Pb$_2$Cs$_2$Cl$_3$Br$_3$ [P$\bar{4}$m2], +2% isotropic strain within the (001) plane by PET-MAD-S 1.6 (machine-learned potential) => V/N 41 Å³/atom
Zr$_3$La$_4$O$_{12}$ [R$\bar{3}$] by MACE-MPA-0 (machine-learned potential) => V/N 14 Å³/atom
CaBaF$_2$I$_2$ [R3m] by SevenNet-l3i5 (machine-learned potential) => V/N 31 Å³/atom
Sn$_2$CGe [R3m] by PET-OMAD-S (machine-learned potential) => V/N 22 Å³/atom
Hg$_2$ClI [I4mm], +2% uniaxial strain parallel to [110] by SevenNet-0+D3(BJ) (machine-learned potential) => V/N 32 Å³/atom
Rb$_2$CuCl$_4$ (rubidium tetrachlorocuprate) [Cmce], +1% isotropic strain within the (001) plane by SevenNet-0 (machine-learned potential) => V/N 30 Å³/atom [lab value: unstrained Rb2CuCl4 (Cmce): volume 28.70 Å³/atom (diffraction)]
AlBN2 [R3m], +1% biaxial strain in the (0001) plane by LDA => V/N 8 Å³/atom
WC-type niobium mononitride by PBEsol => V/N 11 Å³/atom [lab value: volume 10.44 Å³/atom (diffraction)]